Simulation summary

SevenNet-l3i5 (machine-learned potential) gives zirconium nickel silicide (ZrNiSi₂) (Pmn2₁, orthorhombic) (remark: without LO-TO splitting) an ω_max(Γ) of 415 cm^-1.
PET-OMat-S+D3(BJ) (machine-learned potential) gives indium aluminum selenide (InAlSe₃) (R3c, rhombohedral) (remark: without LO-TO splitting) an ω_max(Γ) of 292 cm^-1.
PET-OMat-S (machine-learned potential) gives Ni2GeSi (P21/m) (remark: without LO-TO splitting) an ω_max(Γ) of 374 cm^-1.
PBE gives HfZrN2 (P-6m2) (remark: without LO-TO splitting) an ω_max(Γ) of 631 cm^-1.
PBE gives ordered AlAs₀.₅Sb₀.₅ (R3m, rhombohedral) (remark: without LO-TO splitting) an ω_max(Γ) of 347 cm^-1.
PET-OMat-S (machine-learned potential) predicts that ordered Ta₀.₅Nb₀.₅C (C2/m, monoclinic) (remark: without LO-TO splitting) has an ω_max(Γ) of 648 cm^-1.
r²SCAN+rVV10 predicts that Cs₂TiCl₃Br₃ (R3m, rhombohedral) (remark: without LO-TO splitting) has an ω_max(Γ) of 319 cm^-1.
PET-OMAD-S (machine-learned potential) predicts that Hg2SSe (P3m1) (remark: without LO-TO splitting) has an ω_max(Γ) of 242 cm^-1.
PET-OMAD-S (machine-learned potential) predicts that In2Ga3As4Sb (R3m) (remark: without LO-TO splitting) has an ω_max(Γ) of 253 cm^-1.
PBEsol gives ordered In₀.₈Ga₀.₂P (Imm2, orthorhombic) (remark: without LO-TO splitting) an ω_max(Γ) of 350 cm^-1.
SevenNet-0 (machine-learned potential) gives GeSi₄C (Imm2, orthorhombic) (remark: doubtful: it relaxed to a cell whose proportions differ from the given one's by over 8%; without LO-TO splitting) an ω_max(Γ) of 608 cm^-1.
PBEsol gives ordered PbSe₀.₈Te₀.₂ (R3̄m, rhombohedral) (remark: without LO-TO splitting) an ω_max(Γ) of 145 cm^-1.
MACE-MPA-0 (machine-learned potential) predicts that PdAuSn₈ intermetallic (C222, orthorhombic) (remark: without LO-TO splitting) has an ω_max(Γ) of 138 cm^-1.
PBEsol gives iron palladium silicide (FePdSi₄) (R3̄m, rhombohedral) (remark: without LO-TO splitting) an ω_max(Γ) of 400 cm^-1.
PBEsol predicts that ordered Sc₀.₈In₀.₂N (C2/m, monoclinic) (remark: without LO-TO splitting) has an ω_max(Γ) of 594 cm^-1.
PBE gives vanadium niobium oxide (VNbO₄) (P4̄2₁m, tetragonal) (remark: without LO-TO splitting) an ω_max(Γ) of 724 cm^-1.
PET-OMAD-S (machine-learned potential) predicts that SnSi₄C₃Ge₂ (P3m1, trigonal) (remark: without LO-TO splitting) has an ω_max(Γ) of 764 cm^-1.
PET-OMat-S (machine-learned potential) predicts that CdSnMoO6 (P312) (remark: without LO-TO splitting) has an ω_max(Γ) of 692 cm^-1.
MACE-MPA-0 (machine-learned potential) gives Ge₅SSe₂Te₂ (Cm, monoclinic) (remark: without LO-TO splitting) an ω_max(Γ) of 229 cm^-1.
PBE gives titanium tantalum silicide (TiTaSi₂) (Immm, orthorhombic) (remark: without LO-TO splitting) an ω_max(Γ) of 375 cm^-1.
PET-MAD-S 1.6 (machine-learned potential) gives SrHfRu4Si4 (C2/m) (remark: without LO-TO splitting) an ω_max(Γ) of 417 cm^-1.
PET-OMat-S (machine-learned potential) gives ordered Ta₀.₄Nb₀.₆N (C2, monoclinic) (remark: without LO-TO splitting) an ω_max(Γ) of 588 cm^-1.
PBEsol predicts that Ta2NbN3 (Amm2) (remark: without LO-TO splitting) has an ω_max(Γ) of 591 cm^-1.
PBEsol predicts that yttrium scandium indium nitride (Y₂ScInN₄) (R3̄m, rhombohedral) (remark: without LO-TO splitting) has an ω_max(Γ) of 581 cm^-1.
PET-OMat-S (machine-learned potential) predicts that Fe₄Ni intermetallic (Fmmm, orthorhombic) (remark: without LO-TO splitting) has an ω_max(Γ) of 295 cm^-1.
SevenNet-l3i5 (machine-learned potential) predicts that TaNbCP (P-6m2) (remark: without LO-TO splitting) has an ω_max(Γ) of 487 cm^-1.
rigid-ion Morse (force field) predicts that LiNbO3-type magnesium metasilicate (remark: without LO-TO splitting) has an ω_max(Γ) of 950 cm^-1. When MgSiO3 (R-3) is measured, the highest zone-centre phonon is 802 cm⁻¹ (powder, 293 K, Raman spectroscopy).
PET-OMAD-S+D3(BJ) (machine-learned potential) predicts that lutetium scandium nitride (Lu₂Sc₃N₅) (Immm, orthorhombic) (remark: without LO-TO splitting) has an ω_max(Γ) of 639 cm^-1.
MACE-MPA-0 (machine-learned potential) predicts that ordered PbS₀.₅Se₀.₅ (P3m1, trigonal) (remark: without LO-TO splitting) has an ω_max(Γ) of 135 cm^-1.
MACE-MPA-0 (machine-learned potential) predicts that vanadium niobium selenide (VNbSe₄) (Cmmm, orthorhombic) (remark: without LO-TO splitting) has an ω_max(Γ) of 217 cm^-1.
PBE predicts that ordered Sc₂In₀.₅Ga₀.₅ (P6̄m2, hexagonal) (remark: without LO-TO splitting) has an ω_max(Γ) of 241 cm^-1.
PBEsol predicts that PtNiAl2 (I4/mmm) (remark: without LO-TO splitting) has an ω_max(Γ) of 352 cm^-1.